First-principles data

According to HSE06 hybrid DFT, K₂LiO₄V in No. 12 has a calculated bandgap of 5.65 eV.

According to HSE06 hybrid DFT, KN₃ (potassium azide) in No. 10 has a calculated bandgap of 4.92 eV.

At the HSE06 hybrid DFT level, Tl3SbTeSe2 in Cm shows a calculated bandgap of 1.05 eV.

At the r2SCAN meta-GGA level, Ir₃Os₃Ta₂ in No. 194 shows a calculated bandgap of 0.00 eV.

At the r2SCAN meta-GGA level, AsCaIr in No. 63 shows a calculated bandgap of 0.00 eV.

At the an optimally tuned hybrid with spin-orbit coupling level, Bi₂O₅Se in No. 36 shows a calculated bandgap of 3.78 eV.

According to HSE06 hybrid DFT, BiKSe₂ in No. 15 has a calculated bandgap of 1.91 eV. Experimentally, BiKSe2 (R-3m) has an optical gap of 1.09 eV (at room temperature, by diffuse reflectance, on a powder).

According to GW (G0W0@HSE06), Ba₂KLaS₄ in No. 65 (start: HSE06) has a calculated bandgap of 4.13 eV.

According to HSE06 hybrid DFT, O₈Sr₂Ti₃ in No. 12 has a calculated bandgap of 4.49 eV.

According to HSE06+D3, Li2PtBr6 in P-31m has a calculated bandgap of 2.71 eV.

According to r2SCAN meta-GGA, F₆InNaRb₂ in No. 15 has a calculated bandgap of 6.04 eV.

According to HSE06 hybrid DFT, elpasolite Br₆Cs₂NaY in No. 225 has a calculated bandgap of 5.45 eV.

At the HSE06 hybrid DFT level, F₈GeSc₂ in No. 129 shows a calculated bandgap of 6.03 eV.

At the HSE06+D3 level, NO₃Cl (chlorine nitrate) in No. 19 shows a calculated bandgap of 5.20 eV.

At the r2SCAN meta-GGA level, Ni2Pd4CuZn in I4/mmm shows a calculated bandgap of 0.00 eV.

At the HSE06 hybrid DFT level, BeH₇LaMg in No. 76 shows a calculated bandgap of 3.63 eV.